DFT results

Within r2SCAN, Ba2ScOsO6 in P4/mmm is found to have a density ρ of 7.40 g/cm3, a decomposition energy (negative if stable) of 114 meV per atom and a cohesive energy Ec of 6.00 eV/atom.
Within HSE06, Sr2PbO4 in Pbam, No. 55 is found to have a calculated energy band gap of 2.63 eV. Experimentally, it has an optical gap of 1.75 eV (roughly, at room temperature, by diffuse reflectance, on a powder).
Ti3O5 in C2/m, No. 12 (compare: mixture) was studied in LDA against the same mixture, where its ΔE_LDA vs. competing-phase mixture equals 0.0 meV per atom.
Within r2SCAN, 2H-SnS2 is found to have a negative of the reaction energy for O2 uptake of 4.12 eV per molecule and a gravimetric O2 uptake in the first step of 17.5 %.
Ba2LaAg5S6 in C2/m, No. 12 was studied in r2SCAN+rVV10, where its heat of formation equals -1.27 eV/atom.
Within r2SCAN, VOF in P41212 is found to have a magnetic moment of 0.67 μB per atom.
Within HSE06+D3, AsI3 in R-3 is found to have a heat of formation of -0.18 eV/atom. As measured, it has a formation enthalpy of -13.6 kcal/mol, or -0.147 eV/atom (298 K).
Within HSE06, Rb2CuP in Cmcm, No. 63 is found to have a calculated energy band gap of 1.90 eV.